Calculated properties

PET-OMAD-S (machine-learned potential) run on AlSc2N3 [P2_1/m] finished: bulk modulus = 215 GPa
TPSS run on CuRhZn2 [P4mm] finished: density of states within about 0.2 eV of the Fermi level = 0.420 states/eV per atom, mean Fermi velocity = 5.369 10⁵ m/s
HSE06 run on Be4CsP3 [P4/mmm], at a pressure of 16 GPa finished: lattice constant a = 3.475 Å, lattice constant c = 9.261 Å, density = 3.889 g/cm³, mean distance to the nearest neighbour = 2.245 Å, shortest distance from Be to its first shell of neighbours = 2.085 Å, longest distance from Be to its first shell of neighbours = 2.678 Å
DD-RSH-CAM run on CaSr2S3 [P-3m1] finished: calculated smallest direct gap = 4.701 eV
PBEsol+D3 run on Cu2SrO2 [I4_1/amd], +2% uniaxial deformation along [001], cell otherwise fixed finished: energy relative to the unstrained cell = 3.834 meV/atom, uniaxial stress, positive in tension = 4.321 GPa
r²SCAN+D3(BJ) run on Cu2Zn4GeSi [P-6m2], on the lattice of Rh2Zn4GeSi finished: density of states within about 0.2 eV of the Fermi level = 0.294 states/eV per atom
PET-OMAD-S (machine-learned potential) run on InGaTeS5 [P1] finished: elastic Debye temperature = 140.4 K
PET-OMat-S (machine-learned potential) run on AlAuS2 [P6_3/mmc] finished: elastic constant C44 = 1.80 GPa, Poisson's ratio (Hill average) = 0.392
r²SCAN-L run on SnCdCu2SeSTe2 [Cm] finished: density of states within about 0.2 eV of the Fermi level = 0.048 states/eV per atom
PBEsol run on Cd2Zn3S2Se3 [Imm2], -1.5% uniaxial strain along [010] (remark: doubtful) finished: static dielectric constant = 10.4
r2SCAN run on KRbCl2F2 [Cmcm] (remark: doubtful) finished: hole mass (harmonic mean over directions) = 3.305 m_e
rVV10 run on Zr2Hf2Se3S2Te3 [Pm] finished: density of states within about 0.4 eV of the Fermi level = 0.216 states/eV per atom, highest zone-centre vibration of the computed cell = 293.1 cm⁻¹
PBEsol run on Zn2CdMgS4 [I-4] finished: bulk modulus = 68 GPa
PET-OMat-S (machine-learned potential) run on ZnCoMn2 [P4mm], (100)-plane biaxial strain: +1.5%, cell clamped out of plane finished: energy relative to the unstrained cell = 0.719 meV/atom, mean in-plane stress, positive in tension = 1.308 GPa
HISS run on CuAgCaSi2 [I-4m2] finished: elastic constant C33 = 166.8 GPa, elastic constant C44 = 59.75 GPa, Poisson's ratio (Hill average) = 0.256, longitudinal speed of sound in a polycrystal = 5.543 km/s, transverse speed of sound in a polycrystal = 3.176 km/s, elastic Debye temperature = 402.6 K
HSE06 run on Cd2SSe [I4_1/amd], -0.75% biaxial strain parallel to (001) finished: volume = 21.4 Å³ per atom
SCAN run on Cu2IrMg [P4/mmm] finished: density of states within about 0.2 eV of the Fermi level = 0.481 states/eV per atom, mean Fermi velocity = 5.621 10⁵ m/s
HSEsol run on Al2Cd2S2Se3 [P-3m1], lattice fixed to that of Mg2Al2S2Se3 finished: calculated band gap = 1.30 eV
SCAN+rVV10 run on Pb2Pt3Ti3Si [P3m1] finished: volume = 18.8 Å³ per atom
r2SCAN run on SnAu2Mg [Fm-3m] finished: lattice constant a = 6.768 Å, density = 11.51 g/cm³, mean distance to the nearest neighbour = 2.931 Å
PBEsol run on trigonal silver fulminate (AgNCO) [R-3], at a pressure of 8 GPa finished: volume = 13.3 Å³ per atom; vs lab value: AgNCO (R-3) at ambient pressure: volume = 16.27 Å³/atom (diffraction)
PBEsol run on Al3GaN3As [Cm] (remark: without LO-TO splitting) finished: highest zone-center phonon = 636 cm⁻¹
r2SCAN run on HgCdZn2Se4 [I-42m] finished: volume = 25.8 Å³ per atom
HSE06 run on GaHg2CuTe2S2 [P1] finished: calculated band gap = 0.71 eV